DFT results

Crystal & Symmetry & Theory & Result & experiment \\
\hline
RbLa2Mn2O7 & I4/mmm & r2SCAN meta-GGA & net moment 0.00 μB per atom & - \\
Bi$_{2}$Si$_{3}$O$_{9}$ & P6$_{3}$/m, No. 176 & r2SCAN meta-GGA & density 5.56 g/cm³; energy above competing phases 3 meV/atom; cohesive energy 5.60 eV/atom & - \\
Cr$_{3}$B$_{4}$ & Immm, No. 71 & GGA-PBEsol & volume 7.8 Å³ per atom & volume 8.20 Å³/atom (diffraction) \\
TiTc$_{2}$Bi & Fm$\bar{3}$m, No. 225 & r2SCAN meta-GGA & volume 16.5 Å³ per atom & - \\